Simulation summary

Compound	Space group	System	Theory	Remark	Atomic volume [Å3/atom]	measured
Zn2HgCaTe4	I-4, #82	-	HSE	-	34.0	-
ScVF6	Fm-3m	-	OFR2	-	15.2	-
reidite (ZrSiO4)	I4_1/a, #88	at 10 GPa	SCAN+rVV10	-	9.4	ZrSiO4 (I41/a) at ambient pressure: volume 10.09 Å³/atom (diffraction)
Al5As4Sb	I-4m2, #119	+0.5% uniaxial strain along [001]	GFN1-xTB (tight binding)	-	22.4	-
Cu2PtNiSr4P4	Imm2, #44	+1% biaxial strain in the (001) plane	r2SCAN+SOC	-	21.1	-
V4GeSiN2	P-6m2, #187	-	PET-OMAD-S (machine-learned potential)	-	11.1	-
Tl2In	I4/mmm, #139	-	r²SCAN	-	28.9	-
sphalerite ZnSe	-	+4.5% uniaxial strain along [110]	PET-OMat-S+D3(BJ) (machine-learned potential)	-	23.0	unstrained ZnSe (F-43m): volume 22.55 Å³/atom (diffraction)
AuPt2Sc3	P4/mmm, #123	-	GGA-PBEsol	-	17.8	-
BiNi2LaC	Cmcm, #63	-	MACE-MPA-0 (machine-learned potential)	-	18.5	-
AuKBr2	R-3m, #166	-	HSE	-	46.1	-
InTl2Cs3O6	C2/m, #12	-	MACE-MPA-0+D3(BJ) (machine-learned potential)	-	18.1	-
SnB2TiO6	R-3, #148	-	r2SCAN+rVV10	-	11.0	-
CaIn2SiGe	C2/m	-	PET-MAD-S 1.6 (machine-learned potential)	-	24.9	-
MgTe	Fm-3m, #225	+4.5% biaxial strain in the (111) plane	PET-OMat-S+D3(BJ) (machine-learned potential)	-	26.9	unstrained MgTe (P63mc): volume 32.42 Å³/atom (diffraction)
Ti4Bi2O11	C2/m, #12	-	DFT-LDA	-	11.8	volume 12.24 Å³/atom (diffraction)
Ca2MgCo2	Immm	-	r²SCAN	doubtful: it relaxed to a cell whose proportions differ from the given one's by over 8%	21.8	-
Co4W2NbZrTa4	Amm2, #38	-0.75% biaxial strain in the (001) plane	r²SCAN	-	15.1	-
Cu3Hf2Sc	P4/mmm, #123	-	GGA-PBEsol	-	16.4	-
BiKO2	C2/c, #15	-	r²SCAN	-	19.1	volume 18.92 Å³/atom (diffraction)
AlIn3AsSb3	Amm2, #38	-	rVV10	-	33.6	-
AlIn3As2Sb2	Cmm2, #35	-	SevenNet-l3i5 (machine-learned potential)	-	31.2	-
NbCsNa2O4	I-42m, #121	-1% biaxial strain in the (001) plane	HSE	-	18.0	-
Hg3Te2Cl2	I213	-	GGA-PBEsol	-	29.0	volume 29.01 Å³/atom (diffraction)